Simulation summary

When ThAl2C (thorium aluminum carbide) (R-3m, No. 166) is calculated with vdW-DF-cx, the D(E) averaged from about 0.4 eV below to about 0.4 eV above EF is 0.492 states/eV per atom.

When S3SiZn (R3c, No. 161) is calculated with GGA-PBEsol, the theoretical direct gap Eg,dir is 0.409 eV.

We ran GGA-PBE on Pb2NbTiO6 (lead niobium titanium oxide) (P4/mmm, No. 123) (+3% uniaxial strain along [110]) and found that its magnetization M is 0.0 Bohr magnetons per atom.

We ran DFT-LDA on InBN2 (R32) (at 12 GPa) and found that its D(E) averaged from about 0.4 eV below to about 0.4 eV above EF is 0.118 states/eV per atom.

When Mn2Fe2PdNi3 (Pmmm) is calculated with r²SCAN, the magnetization M is 2.0 Bohr magnetons per atom.

We ran SevenNet-l3i5 (machine-learned potential) on intermetallic CdPd (Pm-3m, No. 221) and found that its cell volume per atom is 18 Å^3/atom. When CdPd (P4/mmm) is measured, the volume is 16.64 Å³/atom (diffraction).

When W3MoO12 (tungsten molybdenum oxide) (Pmm2, No. 25) (-4.5% biaxial strain in the (001) plane, other dimensions held) is calculated with GGA-PBEsol, the average nearest-neighbor distance is 1.785 Å, the min. Mo–1NN distance is 1.703 Å and the longest Mo–X distance (X = first-shell neighbor) is 1.828 Å.

When Al4SbP3 (P-43m) (-1% uniaxial strain along [001]) is calculated with GFN1-xTB (tight binding), the cell volume per atom is 22 Å^3/atom.

When Mg7ZnO8 (magnesium zinc oxide) (P2/m, No. 10) (+3.6% shear strain between [100] and [010]) is calculated with GGA-PBEsol, the effective mass of electrons is 0.34 m₀.

When O4SiSn (Cmmm, No. 65) (+2.25% shear strain between [001] and [010]) is calculated with GW (G0W0 from PBE), the theoretical VBM–CBM gap is 4.3 eV.

When C2NbSi (R3m, No. 160) is calculated with GGA-PBEsol, the cell volume per atom is 12 Å^3/atom.

When HfNbO4 (hafnium niobium oxide) (P-4m2, No. 115) (-1% biaxial strain in the (001) plane) is calculated with rev-vdW-DF2 (remark: doubtful: the average over energy may be far from the value at the Fermi level itself, and can even change the other way), the D(E) averaged from about 0.2 eV below to about 0.2 eV above EF is 0.660 states/eV per atom.

We ran HSEsol on HfTi3O8 (C222) (+3% biaxial strain in the (100) plane) and found that its theoretical VBM–CBM gap is 3.7 eV.

We ran GGA-PBE on magnesium metastannate (C2/m, No. 12) (remark: doubtful: it includes the strain energy of another functional's geometry) and found that its enthalpy of formation is -1.9 eV atom⁻¹.

We ran GGA-PBE on GeNdSi (Imma, No. 74) (-4.5% biaxial strain in the (001) plane) (remark: doubtful) and found that its D(E) averaged from about 0.2 eV below to about 0.2 eV above EF is 1.223 states/eV per atom, its spin polarization around the Fermi energy is 65.46 % and its E_strained − E_unstrained is 17.86 meV/atom.

When MoWO6 (P4mm) (+1.2% biaxial strain in the (110) plane) is calculated with CHGNet 0.3.0 (machine-learned potential), the cell volume per atom is 15 Å^3/atom.

When potassium arsenide (Fm-3m, No. 225) is calculated with DFT-LDA, the cell volume per atom is 30 Å^3/atom. As measured, K3As (P63/mmc) has a volume of 36.99 Å³/atom (diffraction).

We ran GGA-PBEsol on GeN4SiZn2 (Pc, No. 7) and found that its harmonic mean of the directional hole effective masses is 1.066 m₀.

When GeN4Si2 (R3m, No. 160) is calculated with TPSS, the theoretical direct gap Eg,dir is 2.743 eV.

We ran PET-OMAD-S (machine-learned potential) on hcp Re (P63/mmc) (+1.5% biaxial strain in the (0001) plane, other dimensions held) and found that its E_strained − E_unstrained is 16.23 meV/atom and its mean in-plane stress σ∥ (positive = tensile) is 11.63 GPa.

We ran GW (G0W0 from PBE) on ScInN2 (scandium indium nitride) (R-3m, No. 166) and found that its theoretical direct gap Eg,dir is 3.575 eV.

When TaNbMo3 (R3m) (+1.2% uniaxial strain along [1-100]) is calculated with GGA-PBE, the mean transverse strain ε_trans is -0.413 %.

We ran MACE-MPA-0 (machine-learned potential) on CsLi2CuO2 (cesium lithium copper oxide) (I4/mmm, No. 139) (remark: without LO-TO splitting) and found that its highest phonon wavenumber at q = 0 (without LO–TO splitting) is 605 cm^-1.

When tetragonal lead titanate (P4mm, No. 99) (-2.25% uniaxial strain along [001], other dimensions held) is calculated with GGA-PBE, the average nearest-neighbor distance is 1.993 Å, the min. Ti–1NN distance is 1.752 Å and the longest Ti–X distance (X = first-shell neighbor) is 1.752 Å.

We ran GGA-PBE on TaSi3C2Ge2 (Pm) (+1.6% uniaxial strain along [100], other dimensions held) and found that its average nearest-neighbor distance is 2.064 Å, its min. C–1NN distance is 1.827 Å and its longest C–X distance (X = first-shell neighbor) is 1.894 Å.

We ran LDA+SOC on GeSi3Sn3 (Cm, No. 8) (remark: doubtful: it includes the strain energy of another functional's geometry) and found that its enthalpy of formation is 0.1 eV atom⁻¹.

When 2H-ScCuO2 (P63/mmc) is calculated with GGA-PBEsol (remark: without LO-TO splitting), the highest phonon wavenumber at q = 0 (without LO–TO splitting) is 740 cm^-1.

We ran PW91 on BiO2ScTe (I4mm, No. 107) (on the lattice of ScBiO2Se) and found that its theoretical direct gap Eg,dir is 1.903 eV.

When Al3As2GaN2 (Fmm2, No. 42) (+4.5% shear strain between [001] and [010]) is calculated with GGA-PBE, the D(E) averaged from about 0.2 eV below to about 0.2 eV above EF is 0.159 states/eV per atom, the E_strained − E_unstrained is 7.231 meV/atom and the stress in shear is 3.153 GPa.

When Al8C3Sn3 (C2/m, No. 12) (at 7.5 GPa) is calculated with DFT-LDA, the D(E) averaged from about 0.4 eV below to about 0.4 eV above EF is 0.255 states/eV per atom.

We ran PBE+U on IrMn3F12 (iridium manganese fluoride) (Im-3m, No. 229) and found that its cell volume per atom is 16 Å^3/atom.

When Co4Cu3FeMn4Ni4 (I4mm, No. 107) (at 10 GPa) is calculated with GGA-PBE, the theoretical VBM–CBM gap is 0.0 eV.